Formula & Symmetry & Case & lab value & Method & Remark & Result \\
\hline
RhPO5 & C2/c, No. 15 & neutral oxygen-site vacancy (V_O) (site 1 of 3), 28-atom supercell, referenced to the pure elements & - & r2SCAN & - & energy of formation 0.74 eV \\
Rh4FeSi2 & R-3m, No. 166 & chromium incorporated on the iron sublattice (Cr_Fe), substitution level 1/4 & - & r2SCAN & - & density of states N(E) averaged over approximately EF ± 0.4 eV 0.368 states/eV per atom; electron spin polarization in an energy window around EF 4.10 %; M_tot per cell 15.41 μ_B; highest spin moment of any atom 3.329 μ_B \\
Pb2FeLiO6 & - & (010)-oriented film, ~8 Å thick, indexed on the ordered crystal's axes, outermost Pb replaced by Hf & - & r2SCAN & - & work function Φ 5.13 eV \\
tetragonal strontium titanium oxide & - & - & a = 5.511, c = 7.796 Å (diffraction) & r2SCAN & - & unit-cell edge length a 5.528 Å; unit-cell edge length c 7.839 Å \\
SnFeLa2O6 & R-3, No. 148 & - & - & PBEsol & not the ground state; without LO-TO splitting & ω_max(Γ) 612 cm^-1 \\
W5As4 (110) & I4/m, No. 87 & slab thickness = 20.3 Å & - & PBEsol & - & surface energy γ 1.18 J m⁻² \\
Cd2SiGeP4 & I-4, No. 82 & - & - & SevenNet-0 (machine-learned potential) & - & formation energy -0.17 eV/atom \\
Au3PdHf2 & P4mm, No. 99 & - & - & r2SCAN & - & density of states N(E) averaged over approximately EF ± 0.4 eV 0.277 states/eV per atom \\
WMo4Se10 & Cm & - & - & rVV10 & - & formation energy -0.57 eV/atom \\
YAlC & Cmcm & (110) surface, 16.2 Å film & - & HSE06 & - & work function Φ 3.21 eV \\
Ga2Al2HgSb4Te & Pm, No. 6 & - & - & r2SCAN & - & calculated bandgap energy 0.58 eV \\
MoW2 (100) & I4/mmm, No. 139 & slab thickness = 11.0 Å & - & PET-OMAD-S (machine-learned potential) & - & surface energy γ 4.06 J m⁻² \\
Ga3ZnY2 (11-20) & P3m1, No. 156 & slab thickness = 4.3 Å & - & PBEsol & - & work function Φ 3.74 eV \\
Rb2NaHoF6 & I4/m & Cs substituting for Rb, 1 in 6 & - & PBEsol & - & M_tot per cell 12 μ_B; highest spin moment of any atom 3.857 μ_B \\
bismuth triselenide (0001) & R-3c, No. 167 & slab thickness = 13.0 Å & bulk Bi2Se3 (trigonal layered, R-3m): band gap = 0.2 eV (optical measurement) & HSE06 & - & calculated bandgap energy 1.38 eV \\
PdPtLa2 & R-3m, No. 166 & - & - & PET-MAD-S 1.6 (machine-learned potential) & - & minimum optical phonon frequency ω_min at the Γ point (imaginary modes negative) 70.97 cm^-1 \\